Simulation summary

## Mg$_3$Si$_2$GeAs$_6$ [P31m, no. 157]
MACE-MPA-0 (machine-learned potential) results
wavenumber of the lowest-lying optical phonon at the Brillouin zone centre (negative if imaginary): 55.29 cm-1

## α-PbO2-type tin dioxide
GW (G₀W₀@PBE) results
calculated direct band gap: 1.985 eV
lab value: SnO2 (Pbcn): band gap = 3.74 eV (film, optical transmission)

## IrCu$_2$Al$_3$ [Fmm2, no. 42], lattice parameters set to CoCu$_2$Al$_3$ values
GGA-PBE results
electronic density of states near the Fermi level (within about 0.2 eV): 0.347 states/eV per atom

## Zr$_4$S$_5$Se$_3$, ultrathin sheet, strained +0.8% along both in-plane axes
HSE06@PBE results
VBM depth below vacuum: 6.45 eV

## PtPd$_2$NiGe$_4$ [Pm, no. 6], biaxial ε$_∥$ = +1%, (001) plane
PET-OMat-S (machine-learned potential) results
E$_{strain}$: 1.657 meV atom⁻¹
avg. in-plane stress (+ = tension): 1.640 GPa

## Ti$_2$MoN$_3$ [Immm, no. 71]
PET-OMat-S (machine-learned potential) results
heat of formation: -1.26 eV/atom

## FeNiB$_2$ [Pmc2$_1$, no. 26], -2.25% strain along the [100] axis, no transverse cell relaxation
GGA-PBE results
E$_{strain}$: 6.345 meV atom⁻¹
uniaxial stress σ (positive in tension): -10.97 GPa

## indium(I) chloride, ultrathin sheet
GGA-PBE results
electron affinity (EA): 2.46 eV